HSE06 gives rhombohedral GaAl3O6 (#146) a computed lowest direct bandgap of 6.451 eV. In experiments on GaAl3O6 (alloy, R-3c), the band gap is 7.88 eV (film, XPS energy-loss onset).
GW (G0W0 from PBE) gives hexagonal sodium antimonide a computed lowest direct bandgap of 1.011 eV. Experimentally, it has a band gap of 1.1 eV (α).
HSE06@PBE gives tetragonal HZO (HfZrO4) (#115) (+2% uniaxial strain along [110]) a computed lowest direct bandgap of 6.175 eV.
PBE0@PBE predicts that rhombohedral CdZnSn2O6 (#146) (+3.6% shear strain between [0001] and [11-20]) has a computed lowest direct bandgap of 3.449 eV.
PBE predicts that trigonal YLuAl2O6 (#164) (+1.6% biaxial strain in the (0001) plane, other dimensions held) has a computed lowest direct bandgap of 3.727 eV.
r2SCAN gives a sheet of W2MoS4Se2 (-3% biaxial strain in its plane) a computed lowest direct bandgap of 2.108 eV.
HSE06@PBE gives SrMgF4 (Pmn21) a computed lowest direct bandgap of 8.218 eV.
HSE06 predicts that tetragonal InSc3N4 (#123) has a computed lowest direct bandgap of 1.383 eV.